When alpha-As2Te3 [C2/m] is calculated with r²SCAN+D4, the energy of formation is 0.00 eV/atom. In experiments on As2Te3 (C2/m), the formation enthalpy is -37.656 kJ/mol (298.15 K).
When InB3O6 [C2, #5] is calculated with r²SCAN, the energy of formation is -2.37 eV/atom.
When CoAsS [P2_13, #198] is calculated with r²SCAN, the energy of formation is -0.47 eV/atom.
We ran r²SCAN+rVV10 on NbFeSi [Pnma] and found that its energy of formation is -0.58 eV/atom.
We ran HSE06+D3 on Ga2S3 [P-3m1, #164] and found that its energy of formation is -0.76 eV/atom. As measured, Ga2S3 (Cc) has a formation enthalpy of -516 kJ/mol (298 K, thermochemical tables).
When CuZnAlTe3 [Cm, #8] is calculated with r²SCAN+rVV10, the energy of formation is -0.43 eV/atom.
When Cu2ZnIn2S5 [Cm] is calculated with HSE06, the energy of formation is -0.69 eV/atom.
We ran r²SCAN on Ag2InGaTe4 [I-4] and found that its energy of formation is -0.36 eV/atom.
When Ba8HfTi7O24 [I4mm, #107] is calculated with r²SCANh, the energy of formation is -3.46 eV/atom.
When chalcopyrite MgSnAs2 is calculated with HSE06+D3, the energy of formation is -0.35 eV/atom.
When Mn4Fe2Ga3 [I4/mmm] is calculated with r²SCAN, the energy of formation is -0.12 eV/atom.
We ran r²SCAN+rVV10 on olivine-type Mg2GeSe4 and found that its energy of formation is -0.99 eV/atom.
When ScAsTe [Pnma] is calculated with r²SCAN+D4, the energy of formation is -1.13 eV/atom.
We ran r²SCAN on CaAu10Al2 [Fmmm, #69] and found that its energy of formation is -0.36 eV/atom.
When Fe7Ni [Im-3m, #229] is calculated with r²SCAN, the energy of formation is -0.04 eV/atom.
When BaSrNBr [R3m, #160] is calculated with HSE06, the energy of formation is -1.31 eV/atom.
When CuHgInTe3 [C222_1, #20] is calculated with r²SCAN, the energy of formation is -0.31 eV/atom.
When Ti2Zn2Al [Cmmm, #65] is calculated with r²SCAN, the energy of formation is -0.33 eV/atom.
When PrY3S6 [P21/m] is calculated with r²SCAN+rVV10, the energy of formation is -2.44 eV/atom.
We ran r²SCAN on ScFeGe [P-62m, #189] and found that its energy of formation is -0.58 eV/atom.
We ran r²SCAN on Hf3AlC [Pm-3m, #221] and found that its energy of formation is -0.54 eV/atom.
We ran r²SCAN on Sc8InS4 [I4/m, #87] and found that its energy of formation is -1.34 eV/atom.
We ran r²SCAN+rVV10 on Rb2GeP2 [Ibam, #72] and found that its energy of formation is -0.49 eV/atom.
We ran r²SCAN on Sc2SiSe [I4_1/amd, #141] and found that its energy of formation is -1.32 eV/atom.
We ran r²SCAN+rVV10 on CuIn3P2S2 [P-4m2, #115] and found that its energy of formation is -0.48 eV/atom.
We ran r²SCANh on BaSr4O5 [R-3m] and found that its energy of formation is -2.91 eV/atom.
When Rb2Te2 [P-62m, #189] is calculated with r²SCAN+rVV10, the energy of formation is -1.00 eV/atom.
When InAl2F9 [P321, #150] is calculated with r²SCAN, the energy of formation is -3.49 eV/atom.
When LaAgOS [P4/nmm, #129] is calculated with HSE06, the energy of formation is -2.14 eV/atom.
We ran HSE06 on CaZnO2 [R-3m, #166] and found that its energy of formation is -2.15 eV/atom.
When Sb8S3 [R-3m, #166] is calculated with r²SCAN+rVV10, the energy of formation is -0.09 eV/atom.
When Li2Pd3Au7 [Fmmm, #69] is calculated with r²SCAN+rVV10, the energy of formation is -0.26 eV/atom.